At the DFT (r2SCAN) level, BaBrN3 (space group No. 11) shows a volume of 20.8 Å^3/atom.

At the DFT (r2SCAN) level, O6OsPbTl2 (space group No. 148) shows a volume of 15.4 Å^3/atom.

According to r2SCAN+rVV10, CaSc3Zn8 (space group No. 47) has a volume of 17.6 Å^3/atom.

According to DFT (r2SCAN), Hg2Mo2O7 (space group P-1) has a volume of 16.4 Å^3/atom.

At the DFT (r2SCAN) level, O10TeTi2U (space group No. 15) shows a volume of 12.6 Å^3/atom.

According to DFT (r2SCAN), CsScTe3 (space group No. 63) has a volume of 38.8 Å^3/atom.

At the r2SCAN+rVV10 level, Cs2NaBiCl6 (space group I4/m) shows a volume of 31.2 Å^3/atom. As measured, Cs2NaBiCl6 (Fm-3m) has a volume of 31.87 Å³/atom (298 K, diffraction).

At the DFT (r2SCAN) level, F6LiPa (space group No. 225) shows a volume of 17.4 Å^3/atom.

At the r2SCAN+rVV10 level, CCa2N3Ni (space group No. 127) shows a volume of 13.5 Å^3/atom.

According to DFT (r2SCAN), K3PtH6 (space group P-3m1) has a volume of 20.9 Å^3/atom.

At the DFT (r2SCAN) level, alpha-PbSnF4 (space group P4/nmm) shows a volume of 16.3 Å^3/atom.

According to DFT (r2SCAN), ordered LiMgHg0.5Cd2.5 (space group No. 123) has a volume of 19.6 Å^3/atom.

According to DFT (r2SCAN), ClI4InSn2 (space group No. 140) has a volume of 35.6 Å^3/atom.

At the hybrid DFT (HSE06) level, Mg4P2Te (space group R-3m) shows a volume of 21.2 Å^3/atom.

According to r2SCAN+rVV10, sodium tin tribromide (space group No. 161) has a volume of 32.4 Å^3/atom.

According to DFT (r2SCAN), Re3B (space group C2/m) has a volume of 12.3 Å^3/atom. When Re3B (Cmcm) is measured, the volume is 12.21 Å³/atom (diffraction).

According to DFT (r2SCAN), AcAs2Ru2 (space group No. 139) has a volume of 20.2 Å^3/atom.

At the DFT (r2SCAN) level, NiPtV (space group No. 44) shows a volume of 12.8 Å^3/atom.

According to DFT (r2SCAN), Li2GeF6 (space group P42/mnm) has a volume of 10.2 Å^3/atom. When Li2GeF6 (P321) is measured, the volume is 10.48 Å³/atom (diffraction).

At the optB86b-vdW level, NbS2Sn (space group No. 194) shows a volume of 20.9 Å^3/atom. Experimentally, NbS2Sn (P63/mmc) has a volume of 20.78 Å³/atom (diffraction).

At the r2SCAN+rVV10 level, Tl2WMoO8 (space group P3) shows a volume of 17.1 Å^3/atom.

At the DFT (r2SCAN) level, FRbSZn (space group No. 186) shows a volume of 21.9 Å^3/atom.

According to hybrid DFT (HSE06), Ag2GaITe2 (space group No. 119) has a volume of 32.5 Å^3/atom.

According to hybrid DFT (HSE06), lanthanum orthotantalate (space group No. 36) has a volume of 13.7 Å^3/atom. In the lab, LaTaO4 (Cmc21) shows a volume of 13.70 Å³/atom (diffraction).

At the DFT (r2SCAN) level, LiScSi (space group No. 189) shows a volume of 17.1 Å^3/atom.

According to DFT (r2SCAN), BaEuS6 (space group No. 81) has a volume of 23.4 Å^3/atom.

At the DFT (r2SCAN) level, β-vanadia (space group No. 11) shows a volume of 11.6 Å^3/atom. Measurements on V2O5 (Pmmn) find a volume of 12.65 Å³/atom (diffraction).

At the DFT (r2SCAN) level, GeO4Ti (space group No. 18) shows a volume of 9.7 Å^3/atom.

At the hybrid DFT (HSE06) level, Hg4S6Si (space group No. 9) shows a volume of 24.1 Å^3/atom. When it is measured, the volume is 22.96 Å³/atom (diffraction).

At the DFT (r2SCAN) level, Li2O2 (space group P-6m2) shows a volume of 8.2 Å^3/atom. In the lab, Li2O2 (P63/mmc) shows a volume of 8.47 Å³/atom (diffraction).

At the r2SCAN+rVV10 level, CdNa6Te4 (space group No. 111) shows a volume of 32.3 Å^3/atom.

According to DFT (r2SCAN), BiCa2 (space group No. 139) has a volume of 33.1 Å^3/atom. In experiments on it, the volume is 30.71 Å³/atom (diffraction).